formula, symmetry, case, method, remark, theoretical smallest direct gap [eV], observed
w-BN, No. 186, uniaxial strain ε = -1.6% along [11-20], PBE, -, 8.175, "BN (hexagonal (layered), P63/mmc): smallest direct gap = 6.42 eV (film, 300 K, photocurrent excitation spectroscopy)"
HfCl4, No. 13, -, PBE0@PBE, -, 6.247, -
ordered Sn0.5Si0.5O2, No. 65, "(001) in-plane biaxial strain of +2.4%, no out-of-plane cell relaxation", GW (G₀W₀@PBE), -, 3.492, -
CdZnH2F2, Cmmm, at 5 GPa, PBEsol, -, 0.957, -
rock-salt PbSe, -, "biaxial ε∥ = -1%, (111) plane", PW91, doubtful: the gap is so narrow that the bands may be crossed or inverted, 0.222, "unstrained PbSe (rocksalt, Fm-3m): smallest direct gap = 0.29 eV (300 K, direct)"
MoSeS, P-3m1, -1.6% biaxial strain in the (0001) plane, LDA, -, 0.948, -
SnSSe, -, 2D form, r2SCAN, -, 1.744, -
Cu2O, No. 224, at 2 GPa, PBE+U, -, 0.731, "Cu2O (cuprite, Pn-3m) at ambient pressure: band gap = 2.06 eV"
LiNbF6, No. 148, -, PBE0@PBE, -, 8.876, -
MgSe, No. 186, -, HSE06@PBE, -, 3.419, "MgSe (zincblende, F-43m): band gap = 4.0 eV"
ordered K0.5Na0.5HTe, No. 6, uniaxial strain ε = +2.4% along [010], HSE06@PBE, -, 2.872, -
ordered GeS0.25Se0.5Te0.25, No. 6, "biaxial ε∥ = -0.5%, (001) plane", HSE06@PBE, -, 1.101, -
rutile GeO2, -, Pnnm before geometry optimization, PBEsol, -, 0.945, "optical gap = 5.35 eV (rutile, direct-allowed transition)"
Pb2ZrSnO6, No. 38, "biaxial ε∥ = +1%, (001) plane", HSE06@PBE, -, 3.374, -
PbZnI4, No. 156, -, PBE+D3(BJ), -, 2.014, -
ordered AlAs0.5Sb0.5, No. 160, +4.5% [1-100]/[0001] shear strain, HSE06@PBE, -, 1.164, -
CsCl-type CsH, -, -, GW (G₀W₀@PBE), -, 4.570, CsH (Fm-3m): band gap = 4.4 eV (at zero pressure)
SrPbZr2O6, No. 25, "biaxial ε∥ = +0.8%, (010) plane", GW (G₀W₀@PBEsol), -, 4.491, -
Mg4ZrN4, P-43m, +1% biaxial strain in the (001) plane, PBE, -, 2.685, -
HfPtS4, P2/m, +2% biaxial strain in the (100) plane, PBE+rVV10L, -, 0.893, -
Zn2InAlO5, No. 194, -, HSE06@PBE, -, 3.502, -
TlCu2Br3, No. 63, -, HSEsol, -, 3.196, -
Y2GaBN4, No. 156, at 3 GPa, HSE06@PBE, -, 2.026, -
ZnSO4, No. 216, -, HSE06, -, 6.471, -